Simulation summary

Crystal & Symmetry & Case & Theory & Average volume per atom [Å³ per atom] & measured \\
\hline
CaLa2SnC & P4/mmm, #123 & - & PET-MAD-S 1.6 (machine-learned potential) & 27 & - \\
ordered ZnSn0.5Si0.5As2 & I-42m, #121 & P = 0.5 GPa & r2SCAN & 23 & - \\
IrN2 & P2_1/c, #14 & - & GAM & 9 & - \\
In & Cmcm, #63 & - & MS2 & 25 & In (I4/mmm): volume = 26.02 Å³/atom (diffraction) \\
RuPSe & P2_1/c, #14 & - & r2SCAN & 16 & - \\
VS & Pnma, #62 & - & CHGNet 0.3.0 (machine-learned potential) & 14 & volume = 14.11 Å³/atom (diffraction) \\
ordered In0.6Al0.4As0.2Sb0.8 & R3m, #160 & - & SevenNet-0 (machine-learned potential) & 33 & - \\
ordered Cs0.5K0.5MgSb & P4mm, #99 & - & r2SCAN & 35 & - \\
YNiHgGe2 & I-4m2 & +1.5% biaxial strain in the (001) plane & HISS & 19 & - \\
Ti4NbWAl6 & C2/m & - & PBEsol & 16 & - \\
CuAg2C3N3S3 & Cm, #8 & - & HSE12s & 22 & - \\
VN2S6 & R3 & +0.75% biaxial strain in the (0001) plane & rVV10 & 18 & - \\
In2Al2SbAs3 & Cm & - & PET-OMat-S (machine-learned potential) & 28 & - \\
wurtzite BP & P63mc & - & PET-OMAD-S (machine-learned potential) & 12 & BP (F-43m): volume = 11.68 Å³/atom (diffraction) \\
Zn2CdS2Se & Cmc2_1, #36 & - & r2SCAN & 22 & - \\
ordered Hg0.4Zn0.6S0.4Te0.6 & R3m, #160 & - & PBEsol & 27 & - \\